Formula; Space group; System; Theory; Result; experiment
Zr9Ni11; I4; no spin; r²SCAN; cell volume per atom 15.8 Å^3/atom; Zr9Ni11 (I4/m): volume 16.13 Å³/atom (diffraction)
LiAuCr2O4; Cm; -; r2SCAN+U; heat of formation -1.97 eV atom⁻¹; -
CsNiO3; P63/mmc; -; r2SCAN+U; heat of formation -0.91 eV atom⁻¹; -
EuRhB; I4/mmm; -; GGA-PBE; heat of formation -0.38 eV atom⁻¹; -